Computed values

Formula & Space group & Method & Remark & Result & measured \\
\hline
Hf$_3$Zr$_2$Ge$_3$ & Cmcm & r²SCAN & - & magnetic moment per atom 0.00 μ_B/atom & - \\
UNSe & R-3m & r²SCAN & - & density ρ 8.83 g/cm^3; formation energy ΔE$_{cp}$ relative to the most competing phases 46 meV per atom; cohesive energy (E$_{coh}$) 5.86 eV/atom; DOS at the Fermi level 0.53 per eV per atom & - \\
Na$_2$Tl$_4$PbBi & I4/mmm & PBEsol & - & magnetic moment per atom 0.00 μ_B/atom & - \\
SnI$_3$ & R3 & r2SCAN+rVV10 & - & magnetic moment per atom 0.00 μ_B/atom & - \\
FeHfF$_6$ & Fm-3m & PBEsol & the magnetic order is undecided & magnetic moment per atom 0.50 μ_B/atom & - \\
Cs$_5$TlTe$_3$ & Cm & PBE & - & density ρ 4.02 g/cm^3; formation energy ΔE$_{cp}$ relative to the most competing phases 14 meV per atom; cohesive energy (E$_{coh}$) 2.33 eV/atom & - \\
KBaCd2Tl2 & P63/mmc & r²SCAN & - & incompressibility 15 GPa & - \\
NaAlCrF$_6$ & P4$_2$nm & r2SCAN+U & - & average volume per atom 11.7 Å³/atom & - \\
Cr$_3$RhN & P-4m2 & PBEsol & - & density ρ 8.42 g/cm^3; DOS at the Fermi level 1.07 per eV per atom & - \\
TiVB4 & Immm & r²SCAN & - & magnetic moment per atom 0.00 μ_B/atom & - \\
Tl2NiCoCl6 & P21/c & r2SCAN+U+rVV10 & - & theoretical E$_g$ (direct) 2.48 eV & - \\
frohbergite (FeTe$_2$) & - & r2SCAN+rVV10 & - & density ρ 8.24 g/cm^3; cohesive energy (E$_{coh}$) 3.41 eV/atom & density 8.094 g/cm³ (300 K), cohesive energy 3.02 eV per atom (atomization enthalpy at 298 K, from formation enthalpy) \\
TiRh$_3$H & Pm-3m & r²SCAN & - & density ρ 10.22 g/cm^3; cohesive energy (E$_{coh}$) 5.24 eV/atom; DOS at the Fermi level 0.397 per eV per atom & - \\
Ba2BiTaO6 & R-3 & r²SCAN & - & theoretical E$_g$ (direct) 2.94 eV & Ba2BiTaO6 (R-3): band gap 3.2 eV (film, 40 nm, optical absorption) \\
GdAlSi2 & P-3m1 & r²SCAN & - & ΔH$_f$ -0.49 eV/atom & - \\
NaLuTe$_2$ & R-3m & PBE & - & ΔH$_f$ -1.26 eV/atom & - \\
Tl$_3$ReO$_5$ & P6$_3$mc & r²SCAN & - & magnetic moment per atom 0.00 μ_B/atom & - \\
LiSbBr6 & R-3 & r2SCAN+rVV10 & - & average volume per atom 28.3 Å³/atom & - \\
TlH$_5$P$_2$O$_8$ & C2/c & r2SCAN+rVV10 & - & density ρ 3.73 g/cm^3; formation energy ΔE$_{cp}$ relative to the most competing phases -5 meV per atom; cohesive energy (E$_{coh}$) 4.42 eV/atom & - \\
Cs2LiMoF5 & P4/mmm & r2SCAN+U & - & theoretical E$_g$ (direct) 2.70 eV & - \\
HgAl$_2$Te$_4$ & C2/m & r²SCAN & - & theoretical E$_{gap}$ 1.67 eV & - \\
Ga$_3$O$_3$(PO$_4$) & R3m & PBE & - & ΔH$_f$ -1.96 eV/atom & - \\
Li$_5$CuO$_4$ & P-1 & r²SCAN & - & ΔH$_f$ -1.71 eV/atom & - \\
Rb2InCrCl6 & Fm-3m & r2SCAN+U & - & ΔH$_f$ -1.68 eV/atom & - \\
LaCeAs & I4/mmm & r²SCAN & - & largest site-resolved magnetic moment 0.91 μB; Fermi-level spin polarization magnitude 14 % & - \\
W$_4$Mo$_4$C$_3$ & P2/m & r²SCAN & - & incompressibility 314 GPa & - \\
ScCrV2O6 & C2/c & PBE & - & density ρ 4.21 g/cm^3; formation energy ΔE$_{cp}$ relative to the most competing phases 118 meV per atom; cohesive energy (E$_{coh}$) 6.17 eV/atom & - \\
K$_2$Li$_4$S$_3$ & I4/mmm & r²SCAN & - & density ρ 1.92 g/cm^3; cohesive energy (E$_{coh}$) 3.32 eV/atom & - \\
sodalite (Na$_4$Al$_3$Si$_3$O$_{12}$Cl) & - & r²SCAN & - & density ρ 2.31 g/cm^3; formation energy ΔE$_{cp}$ relative to the most competing phases -20 meV per atom; cohesive energy (E$_{coh}$) 5.72 eV/atom & density 2.3 g/cm³ (sodalite) \\
CaVHO$_2$ & I4/mcm & r²SCAN & - & density ρ 3.91 g/cm^3; formation energy ΔE$_{cp}$ relative to the most competing phases -18 meV per atom; cohesive energy (E$_{coh}$) 5.22 eV/atom & - \\
LiNi$_2$NbO$_6$ & R3 & r²SCAN & - & average volume per atom 9.8 Å³/atom & - \\
YOsB$_2$ & Pnma & PBE & - & theoretical E$_{gap}$ 0.00 eV & band gap 0 eV (B2LuRu type, a metal, no gap) \\